Computed values

We ran HSE06 hybrid DFT on TaVW4 in P4/mmm (remark: doubtful: it includes the strain energy of another functional's geometry) and found that its ΔE_f is -0.10 eV per atom.
When Mo2Si6W in Fmmm is calculated with WC, the calculated bandgap energy is 0.00 eV.
We ran r2SCAN+rVV10+SOC on the (101) surface of LaNbO4 in I41/a (9.7 Å film) and found that its calculated bandgap energy is 4.72 eV. Measurements on bulk LaNbO4 (monoclinic fergusonite, C2/c) find a band gap of 4.35 eV (powder, UV-vis diffuse reflectance).
When V_Mg^0 (site 2 of 2) in FeGeMg2Rh4 in P4/mmm (32 atoms/cell) is calculated with r2SCAN+rVV10, the electronic DOS in a window of about ±0.4 eV centered on the Fermi energy is 0.327 states/eV per atom, the DOS spin polarization near E_F is 1.60 %, the total spin magnetic moment of the cell is 18.51 μB and the maximum local spin moment is 3.533 μB.
When As_P in PW3 in C2 (1/8 substitution) is calculated with DFT-LDA, the electronic DOS in a window of about ±0.4 eV centered on the Fermi energy is 0.613 states/eV per atom.
We ran HSE06 hybrid DFT on Mn_Si^0 in Mn4Si2Y in Cmmm (28 atoms/cell) and found that its electronic DOS in a window of about ±0.4 eV centered on the Fermi energy is 0.394 states/eV per atom.
We ran HSE12s on a (11-20) slab of ordered InAs0.2Sb0.8 in R-3m (t_film = 4.2 Å) and found that its WF is 4.62 eV.
When RuTe2Zr6 in P-62m is calculated with r2SCAN meta-GGA, the C33 is 185.1 GPa, the C44 is 72.36 GPa, the Poisson's ratio ν_H in the Hill approximation is 0.283, the v_L (polycrystal) is 5.135 km/s, the polycrystalline transverse sound velocity is 2.824 km/s and the elastic Debye temperature θ_D is 336.0 K.
We ran HSE06+D3(BJ) on PtSn2Nb2S10 in Cm and found that its calculated lowest direct bandgap is 0.477 eV.
When Ag_Cu (site 2 of 2) in Cu2GeTe4Zn in I-4 (1/10 substitution) is calculated with HISS (remark: doubtful), the calculated widest band gap in the vicinity of the Fermi level is 1.217 eV and the calculated E_gap (HOMO-LUMO) is 1.217 eV.
When Au14InZn in P4/mmm is calculated with r2SCAN meta-GGA, the cell parameter a is 5.898 Å and the c-axis length is 8.059 Å.
We ran PET-OMat-S (machine-learned potential) on BaAu2Ga2 in I4/mmm and found that its ΔE_f is -0.57 eV per atom.
We ran DFT (PBEsol) on a neutral P-on-Al antisite in Na3Ca3AlP4 in P63mc (44-atom cell, from the pure elements) and found that its formation enthalpy is 2.21 eV.
When Ag_Pd in Al3BaPd2 in P6/mmm (1/12 substitution) is calculated with DFT (PBEsol), the electronic DOS in a window of about ±0.4 eV centered on the Fermi energy is 0.604 states/eV per atom.
We ran HSE06 hybrid DFT on Ge_N (6-fold site) in wurtsalt N2ZnZr (1/18 substitution) and found that its substitutional energy is 4.27 eV.
We ran PBEsol+DMFT on Co3PdNi in Cmcm and found that its largest persistent d-electron local moment in the paramagnet is 1.124 μB, its largest unscreened (instantaneous) d-shell local moment is 1.713 μB and its quasi-particle mass in units of the bare band mass is 2.447.
We ran DFT (PBEsol) on the (11-20) surface of InAl4P4As in R3m (5.9 Å film) and found that its conduction band minimum below the vacuum level is 5.09 eV.
When Rh_i^0 in IO6RhSr in P312 (27 atoms/cell) is calculated with r2SCAN meta-GGA, the calculated widest band gap in the vicinity of the Fermi level is 1.418 eV and the calculated E_gap (HOMO-LUMO) is 0.000 eV.
We ran WC on C3Ca3Se in P-6m2 (remark: doubtful: it includes the strain energy of another functional's geometry) and found that its ΔE_f is -0.61 eV per atom.
When Al2GaPSb2 in Cm is calculated with HSEsol, the calculated lowest direct bandgap is 1.441 eV.
We ran r2SCAN meta-GGA on Cu_i^0 in Cu3O4Sr in Cmmm (32-atom supercell, elemental reference states) and found that its formation enthalpy is 1.45 eV.
We ran SevenNet-0 (machine-learned potential) on BaCuS2 in P4/mmm and found that its C44 is 20.89 GPa, its Poisson's ratio ν_H in the Hill approximation is 0.319, its v_L (polycrystal) is 4.159 km/s, its polycrystalline transverse sound velocity is 2.143 km/s and its elastic Debye temperature θ_D is 245.4 K.
We ran HSE06 hybrid DFT on F6FeLiRa in P312 and found that its maximum local spin moment is 4.265 μB.
When Na_Mg in rock-salt MgO (1/16 substitution) is calculated with r2SCAN meta-GGA, the substitutional energy is 4.93 eV.